{"formula": "monoclinic ordered PbS0.75Se0.25", "sg": "P2/m, monoclinic", "xc": "HSE06", "calculated largest energy gap near the Fermi level [eV]": 0.756, "calculated HOMO-LUMO energy gap ΔE_HL [eV]": 0.756}
{"formula": "2H-BaNiO3", "sg": "P6_3/mmc, hexagonal", "xc": "HSE06", "B_0 [GPa]": 97}
{"formula": "trigonal AsGa3PSb", "sg": "P3m1, trigonal", "case": "neutral P-on-Ga antisite (next to 3 As and 1 P), periodic cell with 36 atoms", "xc": "HSE06", "calculated HOMO-LUMO energy gap ΔE_HL [eV]": 0.000, "net spin magnetisation per cell [μB]": 0.000, "largest local spin magnetic moment μ_spin [μB]": 0.000}
{"formula": "cubic Ga2Pu", "sg": "Fd-3m, cubic", "xc": "PET-OMat-S (machine-learned potential)", "E_f [eV per atom]": -0.46, "measured": "Ga2Pu (P6/mmm): formation enthalpy = -189.9 kJ/mol, or -0.6562 eV/atom (solution calorimetry)"}
{"formula": "monoclinic Sn3Te8Zr", "sg": "P2/m, monoclinic", "xc": "rev-vdW-DF2", "average bond length from Te to its 3 closest atoms [Å]": 3.014}
{"formula": "D03 Fe3Ga", "case": "Hg on the Ga site, sublattice concentration 1/8", "xc": "SevenNet-0 (machine-learned potential)", "substitutional energy [eV]": 2.21}
{"formula": "monoclinic Al2Fe9In10", "sg": "C2, monoclinic", "xc": "PBEsol", "average volume per atom [A^3/atom]": 16.3}
{"formula": "Cr4Ru", "sg": "I4/m", "case": "(100) surface, 12.8 Å film", "xc": "rev-vdW-DF2", "WF [eV]": 4.49}